Calculated properties

KCrAs2S7 in C2 | r2SCAN (remark: doubtful: it includes the strain energy of another functional's geometry) | formation energy -0.52 eV per atom
Al₃Cu in Pm3̄m | SevenNet-0 (machine-learned potential) | formation energy -0.03 eV per atom
Cd2Zn2Se3S in Fmm2 | PET-OMat-S+D3(BJ) (machine-learned potential) | formation energy -0.63 eV per atom
Na4MgTe2Cl2 in I4/mmm | PBE+D3(BJ) | formation energy -1.26 eV per atom
Hf3CoPd2Ge3 in Amm2 | r2SCAN | formation energy -0.73 eV per atom
MgNSe₃ in R3̄ | LDA (remark: doubtful: it includes the strain energy of another functional's geometry) | formation energy -0.08 eV per atom
palladosilicide (Pd₂Si) | PBEsol | formation energy -0.75 eV per atom [observed: formation enthalpy -240 kJ/mol (298 K)]
Ga₂In₆Se₅S₃ in P3m1 | LDA (remark: doubtful: it includes the strain energy of another functional's geometry) | formation energy -0.56 eV per atom
Pt2Al9 in P21/c | PET-OMat-S (machine-learned potential) | formation energy -0.48 eV per atom
3R-MoTe₂ | LDA (remark: doubtful: it includes the strain energy of another functional's geometry) | formation energy -0.28 eV per atom [observed: MoTe2 (P21/m): formation enthalpy -84 kJ/mol (powder, 298.15 K, quoted from O'Hare and Hope)]
Au₃Co in Pm3̄m | LAK (remark: not the ground state; doubtful: it includes the strain energy of another functional's geometry) | formation energy 0.24 eV per atom
orthorhombic NiSi in Pnma | PBE (remark: doubtful: it includes the strain energy of another functional's geometry) | formation energy -0.46 eV per atom [observed: formation enthalpy -20.6 kcal/mol (298 K)]